Calculated properties

When OsCo (Pm-3m, cubic) is calculated with PBEsol, the DOS within ~0.2 eV of EF is 1.668 states/eV per atom, the Fermi-surface average of vF is 3.017 10⁵ m/s, the spin polarization near the Fermi level is -63.43 % and the maximum site-projected spin moment is 1.196 μ_B.
Measurements on SnO2 (P42/mnm) find a volume of 11.97 Å³/atom (diffraction). We ran PET-MAD-S 1.6 (machine-learned potential) on α-PbO2-type SnO2 (Pbcn, orthorhombic) and found that its atomic volume is 11.9 Å³ per atom.
When gray selenium (Se) is calculated with LDA, the E − E(P3121) is 0.00 meV/atom.
When W3MoS2Se6 (P3m1, trigonal) (-1.2% uniaxial strain along [11-20]) is calculated with GFN1-xTB (tight binding), the reciprocal of the direction-averaged inverse hole effective mass is 0.825 m0, the strain-induced change in total energy is 1.453 meV/atom and the uniaxial normal stress (compression negative) is -2.132 GPa.
We ran r²SCAN+rVV10 on AlTaSe4 (P-6m2) and found that its DOS within ~0.2 eV of EF is 0.973 states/eV per atom.
We ran PET-MAD-S 1.6 (machine-learned potential) on MoGeSi (I4mm) and found that its atomic volume is 14.1 Å³ per atom.
We ran PBEsol on PdAuSn8 (C222, orthorhombic) (+1.5% biaxial strain in the (001) plane, other dimensions held) and found that its average nearest-neighbour interatomic distance is 2.815 angstrom, its minimum first-shell coordination distance d_min of Sn is 2.805 angstrom and its longest Sn bond length in the first coordination shell is 3.097 angstrom.
When TaSi2C2Sn (P3m1, trigonal) is calculated with rVV10, the enthalpy of formation is 0.23 eV atom⁻¹.
We ran PBEsol on CdBe4SSe4 (Imm2, orthorhombic) and found that its mass per unit volume is 4.525 g/cm^3, its average nearest-neighbour interatomic distance is 2.236 angstrom, its a-axis lattice constant is 3.669 angstrom, its unit-cell edge length b is 3.695 angstrom, its c is 26.87 angstrom and its mean distance between the beryllium site and the 4 closest atoms is 2.221 angstrom.
When Mn2Fe2PtNi5 (P4mm, tetragonal) (+1% uniaxial strain along [001], other dimensions held) is calculated with RPBE, the magnetic moment is 1.62 Bohr magnetons per atom.
We ran MACE-MPA-0+D3(BJ) (machine-learned potential) on tetragonal BaTiO3 (P4mm, tetragonal) (+2% biaxial strain in the (110) plane, other dimensions held) and found that its strain-induced change in total energy is 9.548 meV/atom and its ⟨σ∥⟩ (tension positive) is 5.492 GPa.
We ran PBEsol on Fe7Co5Ni2 (P2/m, monoclinic) (-2% uniaxial strain along [001]) and found that its atomic volume is 10.9 Å³ per atom.
We ran PBEsol on KNaSeO4 (P-3m1) and found that its atomic volume is 15.2 Å³ per atom.
When NbReB4 (P-6m2, hexagonal) is calculated with SevenNet-l3i5 (machine-learned potential), the lowest zone-centre optic mode frequency (negative when imaginary) is -185.5 cm-1.
We ran PBE on KAgPdBr4 (Pmmm) and found that its enthalpy of formation is -0.77 eV atom⁻¹.
We ran r²SCAN on SnPbGe2 (Pmn21) (-3% biaxial strain in the (001) plane) and found that its a-axis lattice constant is 4.271 angstrom, its unit-cell edge length b is 8.555 angstrom, its c is 6.412 angstrom, its mass per unit volume is 6.679 g/cm^3, its average nearest-neighbour interatomic distance is 2.650 angstrom and its minimum first-shell coordination distance d_min of Pb is 2.703 angstrom.
We ran PET-OMat-S (machine-learned potential) on Ni4GeSi3 (P21) (remark: doubtful: it relaxed to a cell whose proportions differ from the given one's by over 8%) and found that its lowest zone-centre optic mode frequency (negative when imaginary) is 97.39 cm-1.
When B1 LaS is calculated with MACE-MPA-0 (machine-learned potential), the G_VRH is 39.33 GPa, the isotropic Young's modulus in the Voigt–Reuss–Hill (VRH) scheme is 101.6 GPa, the C11 is 187.8 GPa, the C12 is 28.07 GPa, the C44 is 23.44 GPa and the isotropic Poisson ratio (VRH) is 0.292.
When YNbPtZn (Pm, monoclinic) is calculated with PBE, the DOS within ~0.2 eV of EF is 0.896 states/eV per atom and the Fermi-surface average of vF is 2.486 10⁵ m/s.
We ran PBE on MoRe (P3m1) (at 4 GPa) and found that its DOS within ~0.2 eV of EF is 1.123 states/eV per atom and its Fermi-surface average of vF is 3.718 10⁵ m/s.
When FeCr2O4 (Fd-3m, cubic) (+1% biaxial strain in the (001) plane) is calculated with PBEsol, the maximum site-projected spin moment is 3.031 μ_B, the strain-induced change in total energy is 1.574 meV/atom and the ⟨σ∥⟩ (tension positive) is 2.429 GPa.
Experiment gives TiO2 (Pbca) a volume of 10.72 Å³/atom (diffraction). We ran Buckingham (force field) on brookite (TiO2) and found that its atomic volume is 10.6 Å³ per atom.
We ran r²SCAN on K6ZnS4 (P63mc, hexagonal) and found that its atomic volume is 28.8 Å³ per atom.
We ran SevenNet-0 (machine-learned potential) on Al3P2As (P3m1, trigonal) (+2.4% biaxial strain in the (0001) plane) and found that its strain-induced change in total energy is 12.04 meV/atom and its ⟨σ∥⟩ (tension positive) is 3.669 GPa.